Relaxed structures from a DFT study of Cr on Al's site in AlAs (F-43m)

They can include metastable forms, forms that only their symmetry keeps from distorting, and reference structures, such as a clean host or a free molecule. Many lattices were held, and may come from another functional.

A supercell with the defect (31 Al, 32 As and 1 Cr atoms, charge -1, net moment 4 μB), relaxed in r2SCAN:
64
Lattice="0 11.3537 0 -11.3537 0 0 0 0 11.3537" pbc="T T T"
Cr -0.001 0 0
Al -8.547 2.828 0.027
Al -5.677 5.676 0
Al 0 5.676 0
Al -2.806 8.523 0.027
Al -5.676 11.352 0
As -4.23 1.408 1.41
As -7.088 4.251 1.415
As -1.421 4.261 1.425
As -9.931 7.09 1.425
As -4.266 7.1 1.414
As -7.123 9.942 1.41
As -9.965 1.465 1.467
As -1.388 9.886 1.466
Al -8.547 0.025 2.83
Al -5.665 2.823 2.825
Al -8.508 5.671 2.835
Al -2.845 5.68 2.835
Al -5.688 8.527 2.825
Al -2.806 11.325 2.83
Al -11.344 2.863 2.864
Al -0.009 8.488 2.864
As -7.088 1.413 4.252
As -1.422 1.423 4.263
As -9.925 4.275 4.276
As -4.262 4.252 4.254
As -7.091 7.098 4.254
As -1.428 7.076 4.276
As -9.932 9.928 4.263
As -4.266 9.938 4.253
Al -5.677 -0.001 5.677
Al -8.508 2.833 5.673
Al -2.845 2.834 5.681
Al -5.676 5.675 5.677
Al 0 5.676 5.677
Al -8.508 8.518 5.681
Al -2.845 8.518 5.673
Al 0 11.352 5.677
As -9.931 1.423 7.091
As -4.265 1.414 7.101
As -7.091 4.252 7.1
As -1.428 4.275 7.077
As -9.925 7.076 7.077
As -4.262 7.098 7.1
As -7.088 9.937 7.101
As -1.421 9.928 7.091
Al -2.806 0.025 8.524
Al -5.688 2.824 8.529
Al -0.009 2.863 8.489
Al -8.508 5.679 8.519
Al -2.845 5.672 8.519
Al -11.344 8.488 8.49
Al -5.665 8.527 8.529
Al -8.547 11.325 8.524
As -7.123 1.408 9.944
As -1.389 1.467 9.886
As -9.932 4.261 9.929
As -4.265 4.251 9.939
As -7.088 7.1 9.939
As -1.421 7.09 9.929
As -9.965 9.886 9.888
As -4.23 9.942 9.944
Al -2.806 2.829 11.327
Al -8.547 8.523 11.327

A supercell with the defect (107 Al, 108 As and 1 Cr atoms, charge -1, net moment 4 μB), relaxed in r2SCAN:
216
Lattice="0 17.0306 0 -17.0306 0 0 0 0 17.0306" pbc="T T T"
Al -11.382 0.001 -0.001
Al -5.648 -0.001 0.001
Al -14.224 2.839 0.026
Al -8.515 2.831 0
Al -11.35 5.678 0.003
Al 0.001 5.676 0
Al -14.19 8.516 -0.001
Al -8.515 8.515 0
Al -2.841 8.516 0
Al -5.681 11.353 0.003
Al -0.001 11.356 -0.001
Al -8.515 14.2 -0.001
Al -2.806 14.191 0.033
Cr -17.026 17.023 0.008
As -9.944 1.415 1.415
As -4.22 1.411 1.417
As -7.09 4.248 1.419
As -12.77 4.267 1.416
As -1.415 4.265 1.428
As -15.609 7.099 1.421
As -9.928 7.096 1.419
As -4.263 7.098 1.42
As -12.769 9.935 1.419
As -7.104 9.935 1.42
As -1.422 9.933 1.421
As -15.619 12.771 1.424
As -9.942 12.783 1.418
As -4.263 12.763 1.417
As -12.814 15.619 1.411
As -7.087 15.615 1.415
As -15.643 1.484 1.46
As -1.408 15.558 1.472
Al -14.236 0.032 2.827
Al -8.515 0.001 2.83
Al -11.363 2.838 2.835
Al -5.655 2.825 2.825
Al -14.189 5.679 2.842
Al -8.511 5.669 2.835
Al -2.838 5.678 2.835
Al -11.349 8.516 2.836
Al -5.683 8.516 2.838
Al 0 8.516 2.839
Al -14.196 11.357 2.832
Al -8.521 11.362 2.835
Al -2.843 11.352 2.842
Al -11.378 14.208 2.823
Al -5.67 14.193 2.837
Al -2.806 16.998 2.839
Al -17.017 2.869 2.872
Al -0.023 14.165 2.866
As -7.091 1.418 4.249
As -9.942 15.613 4.247
As -12.778 1.417 4.258
As -1.418 1.425 4.264
As -15.608 4.291 4.291
As -9.935 4.254 4.254
As -4.256 4.256 4.257
As -12.766 7.099 4.258
As -7.099 7.093 4.257
As -1.423 7.1 4.261
As -15.609 9.933 4.26
As -9.933 9.938 4.256
As -4.265 9.931 4.26
As -1.425 12.741 4.29
As -12.776 12.776 4.254
As -7.099 12.776 4.254
As -15.618 15.606 4.26
As -4.263 15.613 4.268
Al -11.355 0.004 5.672
Al -0.001 0.001 5.675
Al -14.191 2.843 5.678
Al -8.511 2.836 5.669
Al -2.838 2.834 5.678
Al -11.35 5.676 5.674
Al -5.677 5.673 5.674
Al -0.002 5.694 5.694
Al -14.188 8.517 5.675
Al -8.516 8.516 5.675
Al -2.844 8.515 5.678
Al 0 11.338 5.693
Al -11.355 11.359 5.671
Al -5.682 11.356 5.675
Al -14.196 14.198 5.674
Al -8.521 14.196 5.669
Al -2.843 14.188 5.678
Al -5.681 17.027 5.678
As -15.61 1.42 7.097
As -9.93 1.419 7.093
As -4.264 1.419 7.098
As -12.766 4.259 7.098
As -7.098 4.256 7.094
As -1.423 4.26 7.1
As -15.606 7.106 7.105
As -9.933 7.096 7.096
As -4.263 7.094 7.096
As -12.768 9.936 7.094
As -7.098 9.934 7.096
As -1.425 9.925 7.105
As -15.609 12.771 7.098
As -9.933 12.774 7.093
As -4.265 12.771 7.099
As -12.769 15.611 7.096
As -7.104 15.611 7.095
As -1.422 15.61 7.097
Al -14.19 0.001 8.515
Al -8.515 0 8.516
Al -2.841 0 8.515
Al -11.347 2.838 8.514
Al -5.681 2.837 8.517
Al 0 2.839 8.515
Al -14.187 5.678 8.514
Al -8.515 5.675 8.515
Al -2.843 5.676 8.517
Al -11.352 8.516 8.515
Al -5.679 8.515 8.516
Al -0.001 8.515 8.516
Al -14.188 11.355 8.514
Al -8.516 11.356 8.515
Al -2.844 11.353 8.516
Al -11.349 14.194 8.514
Al -5.683 14.193 8.515
Al 0 14.191 8.514
As -12.766 1.42 9.931
As -7.099 1.418 9.939
As -1.421 1.419 9.933
As -15.608 4.261 9.93
As -9.93 4.256 9.938
As -4.263 4.257 9.935
As -12.767 7.095 9.936
As -7.097 7.095 9.936
As -1.424 7.103 9.928
As -15.606 9.926 9.925
As -9.933 9.935 9.935
As -4.263 9.934 9.937
As -12.766 12.772 9.931
As -7.099 12.773 9.938
As -1.423 12.769 9.931
As -15.609 15.61 9.932
As -9.928 15.611 9.935
As -4.263 15.61 9.933
Al -17.028 5.692 11.339
Al -0.002 11.337 11.336
Al -5.674 0.002 11.359
Al 0.001 0 11.355
Al -14.191 2.836 11.351
Al -8.517 2.835 11.363
Al -2.838 2.84 11.355
Al -11.352 5.673 11.357
Al -5.679 5.674 11.357
Al -14.187 8.516 11.353
Al -8.515 8.515 11.355
Al -2.843 8.514 11.355
Al -11.35 11.357 11.355
Al -5.677 11.357 11.358
Al -14.189 14.189 11.352
Al -8.512 14.196 11.361
Al -2.838 14.195 11.352
Al -11.35 17.028 11.353
As -1.42 4.286 12.745
As -15.608 12.74 12.74
As -15.611 1.426 12.763
As -9.939 1.418 12.781
As -4.25 1.413 12.775
As -12.773 4.257 12.774
As -7.093 4.252 12.779
As -15.608 7.1 12.769
As -9.93 7.093 12.775
As -4.263 7.096 12.774
As -12.766 9.933 12.772
As -7.098 9.936 12.775
As -1.423 9.931 12.77
As -9.935 12.777 12.777
As -4.256 12.774 12.775
As -12.77 15.615 12.764
As -7.09 15.612 12.782
As -1.415 15.602 12.765
Al -8.515 0 14.2
Al -2.794 0.02 14.204
Al -11.374 2.826 14.205
Al -5.665 2.834 14.197
Al -0.004 2.868 14.163
Al -14.191 5.68 14.195
Al -8.517 5.668 14.196
Al -2.838 5.676 14.19
Al -11.347 8.517 14.192
Al -5.681 8.513 14.194
Al 0 8.515 14.191
Al -14.191 11.353 14.187
Al -8.511 11.362 14.195
Al -2.838 11.353 14.196
Al -17.017 14.159 14.161
Al -11.363 14.196 14.193
Al -5.655 14.205 14.206
Al -14.224 17.005 14.192
As -15.643 15.571 15.547
As -12.809 1.415 15.615
As -7.087 1.414 15.617
As -1.37 1.461 15.569
As -9.939 4.249 15.612
As -15.611 4.267 15.605
As -4.25 4.255 15.617
As -12.766 7.099 15.611
As -7.099 7.091 15.613
As -1.421 7.098 15.611
As -15.61 9.933 15.61
As -9.93 9.938 15.612
As -4.264 9.932 15.611
As -12.778 12.772 15.613
As -7.091 12.781 15.612
As -1.418 12.767 15.606
As -9.944 15.616 15.616
As -4.22 15.613 15.619
Al -2.793 2.826 17.01
Al -5.674 5.671 17.029
Al -11.355 11.359 17.027
Al -14.237 14.204 16.999

A supercell with the defect (31 Al, 32 As and 1 Cr atoms, charge -1, net moment 4 μB), relaxed in HSE06 with r2SCAN's correction to the forces for the k-mesh:
64
Lattice="0 11.3524 0 -11.3524 0 0 0 0 11.3524" pbc="T T T"
Al -5.675 0 0
Al -8.549 2.829 0.031
Al 0.001 5.677 0
Al -2.806 8.523 0.028
As -4.226 1.409 1.407
As -7.087 4.25 1.415
As -1.424 4.262 1.423
As -9.928 7.087 1.425
As -4.267 7.1 1.415
As -7.124 9.943 1.41
As -9.963 1.47 1.483
As -1.386 9.871 1.482
Al -8.543 0.029 2.833
Al -5.661 2.823 2.823
Al -8.505 5.67 2.834
Al -2.845 5.681 2.833
Al -5.689 8.529 2.823
Al -2.806 11.324 2.829
Al -11.346 2.87 2.868
Al -0.001 8.48 2.873
As -7.085 1.414 4.253
As -1.424 1.424 4.264
As -9.924 4.276 4.278
As -4.263 4.253 4.253
As -7.091 7.098 4.254
As -1.429 7.074 4.279
As -9.928 9.928 4.265
As -4.267 9.937 4.252
Al -5.676 0.002 5.676
Al 0.001 0 5.676
Al -8.506 2.833 5.671
Al -2.847 2.835 5.68
Al -11.351 5.677 5.675
Al -5.676 5.676 5.676
Al -8.505 8.518 5.682
Al -2.845 8.519 5.672
As -9.931 1.424 7.091
As -4.269 1.416 7.1
As -7.093 4.254 7.099
As -1.43 4.28 7.073
As -9.924 7.075 7.076
As -4.262 7.1 7.099
As -7.086 9.938 7.103
As -1.424 9.93 7.091
Al -2.807 0.037 8.52
Al -5.691 2.825 8.528
Al -0.009 2.873 8.479
Al -8.506 5.681 8.519
Al -2.847 5.673 8.517
Al -11.346 8.485 8.482
Al -5.661 8.529 8.53
Al -8.548 11.322 8.523
As -7.126 1.408 9.945
As -1.393 1.482 9.871
As -9.931 4.262 9.929
As -4.27 4.253 9.937
As -7.085 7.099 9.938
As -1.423 7.089 9.929
As -9.962 9.87 9.882
As -4.227 9.946 9.943
Cr -0.004 0.003 11.35
Al -2.807 2.833 11.316
Al -8.543 8.52 11.323
Al -5.676 5.676 11.351

A supercell with the defect (31 Al, 32 As and 1 Cr atoms, charge -1, net moment 4 μB), relaxed in PBEsol with r2SCAN's correction to the forces for the k-mesh:
64
Lattice="0 11.3638 0 -11.3638 0 0 0 0 11.3638" pbc="T T T"
Al -5.681 0.001 -0.001
Al -8.571 2.821 0.03
Al -5.683 5.684 0.003
Al 0.001 5.682 -0.001
Al -2.792 8.542 0.025
As -4.227 1.409 1.408
As -7.099 4.247 1.414
As -1.423 4.267 1.427
As -9.94 7.093 1.429
As -4.263 7.116 1.412
As -1.343 9.92 1.444
As -7.133 9.953 1.41
As -10.013 1.441 1.455
Al -8.564 0.023 2.827
Al -5.666 2.824 2.823
Al -8.511 5.675 2.837
Al -2.85 5.688 2.834
Al -5.693 8.539 2.825
Al -2.792 11.338 2.822
Al -11.358 2.87 2.871
Al -0.004 8.495 2.87
As -7.097 1.413 4.249
As -4.264 9.952 4.248
As -1.425 1.426 4.27
As -9.931 4.278 4.282
As -4.268 4.257 4.256
As -7.096 7.107 4.257
As -1.433 7.086 4.279
As -9.94 9.935 4.271
Al 0.001 0.001 5.683
Al -8.512 2.835 5.678
Al -2.853 2.837 5.687
Al -5.681 5.682 5.681
Al -0.001 5.685 5.68
Al -8.511 8.527 5.689
Al -2.85 8.53 5.676
Al -5.683 11.361 5.68
As -9.941 1.425 7.099
As -4.272 1.413 7.113
As -7.096 4.256 7.108
As -1.436 4.283 7.081
As -9.931 7.082 7.086
As -4.268 7.108 7.107
As -7.099 9.95 7.117
As -1.423 9.937 7.098
Al -2.797 0.03 8.536
Al -5.699 2.823 8.541
Al -0.007 2.875 8.489
Al -8.512 5.686 8.529
Al -2.853 5.677 8.527
Al -11.357 8.493 8.495
Al -5.666 8.54 8.539
Al -8.57 11.334 8.542
As -1.359 1.458 9.906
As -9.941 4.265 9.938
As -1.425 7.094 9.937
As -10.013 9.91 9.923
As -7.139 1.407 9.958
As -4.272 4.251 9.951
As -7.097 7.114 9.951
As -4.228 9.956 9.955
Al -2.797 2.828 11.334
Al -8.564 8.537 11.34
Cr -0.004 0.009 11.356
